DFT results

r²SCAN predicts that ScMg3 (space group Pm-3m) has a Sc 3d orbital occupancy per atom of 2.3 and a centroid of the occupied Sc 3d PDOS (E$_{F}$ = 0) of -0.82 eV.
r²SCAN+rVV10 gives C$_{15}$H$_{10}$O$_{3}$ (space group Cc, monoclinic) a C 2p orbital occupancy per atom of 2.7, a C 2p-band center vs. VBM (occupied states) of -5.24 eV, a H 1s orbital occupancy per atom of 0.7, a H 1s-band center vs. VBM (occupied states) of -6.31 eV, an O 2p orbital occupancy per atom of 4.4 and an O 2p-band center vs. VBM (occupied states) of -4.59 eV.
r²SCAN predicts that AlV$_{8}$W$_{3}$ (space group R3m, rhombohedral) (remark: metallic, and in good metals electrons carry most of the heat) has a ratio of bulk to shear moduli (K/G) of 2.94, a longitudinal sound velocity of 5.69 km s⁻¹, a transverse elastic wave velocity v$_{t}$ of 2.75 km s⁻¹, a Debye velocity of 3.09 km s⁻¹, a Debye temperature θ$_{D}$ of 382 K and a glass limit of κ$_{lat}$ of 1.1 W m-1 K-1.
r²SCAN gives Ir$_{3}$V (space group Pm$\bar{3}$m, cubic) a formation enthalpy of -0.54 eV atom⁻¹.
r²SCAN gives CuGaPt$_{2}$ (space group I4/mmm, tetragonal) a bulk elastic modulus of 214 GPa.
GW (G0W0@r²SCAN) predicts that ε-InSe (space group P$\bar{6}$m2, hexagonal) has a calculated band gap E$_{g}$ of 1.41 eV. As measured, it has a band gap of 1.31 eV (4 K, near-band-edge photoluminescence peak).
r²SCAN+U shifted to the HSE06 gap predicts that Br$_{6}$CeLiNa$_{2}$ (space group P2$_{1}$/c, monoclinic) has an absorption threshold for vertical transitions at α = 1 μm⁻¹ of 6.18 eV, a calculated blueshift of the absorption onset from the bandgap of 1.35 eV, an absorption threshold for vertical transitions at α = 10 μm⁻¹ of 6.34 eV, a direct absorption coefficient at 589 nm of 0.00 per μm and a η$_{max}$ of an ideal 0.5 μm thick solar cell (direct transitions only) of 0.0 %.
r²SCAN predicts that YIr2Zn4 (space group P42/mnm) has a density of states at the Fermi level with spin-orbit coupling of 0.42 per eV per atom and a cohesive energy including spin-orbit coupling of 3.68 eV atom⁻¹.